PET-OMat-S (machine-learned potential) gives Nb3CN2 (#38) an enthalpy of formation of -0.78 eV/atom.
DFT-LDA predicts that PdSTe (P3m1) has a volume of 19.4 Å3/atom.
MACE-MPA-0 (machine-learned potential) predicts that Ni3Mg4 (#12) (-4.5% (001) biaxial strain) has a volume of 16.1 Å3/atom.
DFT (PBE) gives HInO2 (Pmn21) (-2.4% biaxial strain in the (001) plane) a volume of 10.1 Å3/atom. In the lab, unstrained HInO2 (Pmn21) shows a volume of 9.80 Å³/atom (diffraction).
DFT-LDA gives InGa5SbAs5 (P3m1) (+2% biaxial strain in the (0001) plane) a calculated band gap of 0.00 eV.
WC gives HgCdSeTe (P2221) (remark: doubtful: it includes the strain energy of another functional's geometry) an energy difference ΔE with respect to the Pmm2 ordered configuration of -0.717 meV atom⁻¹.
MACE-MPA-0 (machine-learned potential) gives In2KCP (#99) (-0.75% (110) biaxial strain) a strain energy of 0.577 meV atom⁻¹ and a mean in-plane normal stress in the tension-positive convention of -0.444 GPa.
DFT (PBE) predicts that Pb3SiGe4 (P-43m) has an enthalpy of formation of 0.24 eV/atom.
PBEsol+D3(BJ) predicts that AlGa5N6 (#146) (-1% axial strain in the [0001] direction) has an effective mass of electrons of 0.20 m_0.
PET-OMat-S (machine-learned potential) predicts that Zr2HfGeO8 (#111) (under 7.5 GPa pressure) has a volume of 10.6 Å3/atom.
DFT (PBE) predicts that PbFCl-type LaOCl (remark: without LO-TO splitting) has a highest-frequency Γ mode without LO–TO splitting of 448 cm^-1.
DFT (r2SCAN) gives WN (#194) a DOS near E_F (about ±0.2 eV) of 0.379 states/eV per atom.
DFT (PBEsol) gives Li2HfO3 (C2/c) a volume of 9.8 Å3/atom.
PET-OMat-S (machine-learned potential) predicts that MoHfN2 (#164) (+1.5% (0001) biaxial strain) has a strain energy of 5.214 meV atom⁻¹ and a mean in-plane normal stress in the tension-positive convention of 4.932 GPa.
PBE+U predicts that MnAgLiF6 (#147) has a lattice parameter a of 5.623 Å and a unit-cell parameter c of 8.676 Å.
DFT (PBE) gives Cd3BeSe2Te2 (#156) a volume of 29.8 Å3/atom.
DFT (PBEsol) gives HgMg3S2Se2 (P3m1) an elastic modulus C13 of 37.69 GPa, an elastic modulus C33 of 79.17 GPa, an elastic modulus C44 of 13.63 GPa, a VRH Poisson's ratio of 0.365, a longitudinal acoustic velocity (polycrystalline average) of 4.240 km s⁻¹ and a polycrystalline transverse sound velocity of 1.956 km s⁻¹.
MACE-MPA-0+D3(BJ) (machine-learned potential) predicts that Ga3InSe2S2 (#156) (-1.5% (0001) biaxial strain) has a strain energy of 4.012 meV atom⁻¹ and a mean in-plane normal stress in the tension-positive convention of -1.822 GPa.
SevenNet-l3i5 (machine-learned potential) gives Pb2SbAuTe5 (#156) a volume of 31.9 Å3/atom.
HSE06@PBE gives ordered Cd0.25Zn0.75O (#8) (at the lattice parameters of MgZn3O4) a calculated band gap of 2.11 eV. In the lab, Cd0.25Zn0.75O (alloy, P63mc) shows a band gap of 2.46 eV (film, near-band-edge luminescence).
DFT (PBEsol) predicts that Al4Ni2W3 (#21) (under 5 GPa pressure) has a lattice parameter a of 4.671 Å, a unit-cell parameter b of 7.989 Å, a unit-cell parameter c of 6.621 Å, a density of 10.44 g/cm^3, a nearest-neighbor distance averaged over all atoms of 2.514 Å and a shortest center-to-vertex distance in the W coordination polyhedron of 2.485 Å.
DFT (PBE) predicts that TlScSe2 (#166) (uniaxial ε_[0001] = -3.6%, ε_⊥ = 0) has a lowest optical phonon frequency at Γ (imaginary shown as negative) of 52.06 cm^-1.
PBE+D3(BJ) predicts that simple cubic Sn has a DOS near E_F (about ±0.4 eV) of 0.555 states/eV per atom.
mBJ gives Zn4MgSSe4 (#44) a calculated band gap of 3.07 eV.